Simulation summary

TaMoN (space group P4/nmm, tetragonal); r2SCAN+SOC; cell volume per atom 12.3 Å3/atom [observed: volume 12.34 Å³/atom (diffraction)]
InGa3P3Sb (space group P3m1, trigonal); PET-OMat-S (machine-learned potential); cell volume per atom 24.4 Å3/atom